RbNaSiS3 (P-1) | r²SCAN+rVV10 | first-neighbor distance r(Si–S) 2.07 Å | first-neighbor distance r(Na–S) 2.82 Å | first-neighbor distance r(Rb–S) 3.28 Å
cubic La$_2$ZnGa intermetallic (Fm$\bar{3}$m, #225) | r²SCAN | elastic stiffness C11 75.1 GPa | elastic stiffness C12 40.0 GPa | elastic stiffness C44 34.1 GPa
monoclinic Ba$_3$Co$_2$RuO$_9$ (barium cobalt ruthenium oxide) (Cm, #8) | r²SCAN+U | cell volume per atom 13.2 A^3/atom
orthorhombic TiNbO$_4$(OH) (No. 62) | r²SCAN+rVV10 shifted to the HSE06 gap | static index of refraction (electronic only) 2.01 | optical dielectric constant 4.04 | real refractive index (589 nm) 2.07 | static electronic birefringence 0.089 | optical anisotropy Δn (589 nm) 0.086 | V-number 26
orthorhombic AlGa$_2$Hf$_3$NiRh$_2$ (Amm2, #38) | r²SCAN | ħω_p (intraband, unscreened) 3.06 eV | minimum principal-axis bare plasma energy ħω_p,min 1.67 eV | energy of the lowest-lying plasmon 17.48 eV | solar absorptance of an opaque sample 46 % | luminous transmittance of a 10 nm thick film 20 % | bandwidth of hyperbolic dispersion 0.16 eV
hexagonal Cs$_3$NaOs$_2$O$_9$ (cesium sodium osmium oxide) (P6$_3$/mmc, #194) | r²SCAN | magnetic moment per atom 0.00 Bohr magnetons per atom
monoclinic Fe$_6$Al$_5$ intermetallic (C2/m, #12) | r²SCAN | DOS(E$_F$) 0.39 per eV per atom
monoclinic Cu$_2$GaS$_3$ (copper gallium sulfide) (Cc, #9) | r²SCAN | free-carrier plasma frequency 2.69 eV | rms band velocity at the Fermi level 3.19 ×10⁵ m/s | ρ·λ 23.4 ×10⁻¹⁶ Ω m² | smallest intraband plasma frequency 2.29 eV | largest principal value of ω$_p$ 3.12 eV | resistivity scaling figure of merit ρλ for the best axis 17.4 ×10⁻¹⁶ Ω m²
orthorhombic Y$_3$Mn$_2$Ge$_7$ (yttrium manganese germanide) (Cmmm, #65) | r²SCAN | average partial charge on yttrium by Bader partitioning 1.68 e | average partial charge on manganese by Bader partitioning 0.09 e | average partial charge on germanium by Bader partitioning -0.75 e
monoclinic CoMnS$_4$ (cobalt manganese sulfide) (P2$_1$/c, #14) | HSE | computed smallest direct gap 0.55 eV
orthorhombic Ba$_2$Pd$_8$As (barium palladium arsenide) (Amm2, #38) | r²SCAN | principal component of the electric field gradient at the barium site -4.00 ×10²¹ V/m² | barium electric field gradient (EFG) asymmetry parameter 0.55 | magnitude of e²qQ/h at the Ba site 22.8 MHz | highest NQR transition frequency for Ba 12.0 MHz | principal component of the electric field gradient at the arsenic site 2.98 ×10²¹ V/m² | arsenic electric field gradient (EFG) asymmetry parameter 0.93
monoclinic Mg$_5$MnSe$_6$ (magnesium manganese selenide) (C2/m, #12) | r²SCAN | Mn 3d PDOS per atom integrated over occupied states 5.3 | normalized first moment of the occupied Mn 3d projected density of states about the VBM -2.76 eV | Se 4p PDOS per atom integrated over occupied states 5.4 | normalized first moment of the occupied Se 4p projected density of states about the VBM -2.50 eV
monoclinic AsSe$_2$Te$_3$Y$_6$ (C2/m, #12) | r²SCAN+rVV10 | elastic stiffness C46 25.6 GPa
Mg5Rh6In (Immm) | r²SCAN | cell volume per atom 15.1 A^3/atom
triclinic C$_{24}$H$_{32}$N$_8$O$_6$S$_2$ (P$\bar{1}$, #2) | r²SCAN+rVV10 | m$_e$* at 5° from b 12 mₑ | electron effective mass at 18° from the normal to the bc plane 20 mₑ
Heusler MgNi$_2$Sn | r²SCAN | cell volume per atom 14.2 A^3/atom [experiment: volume 14.17 Å³/atom (diffraction)]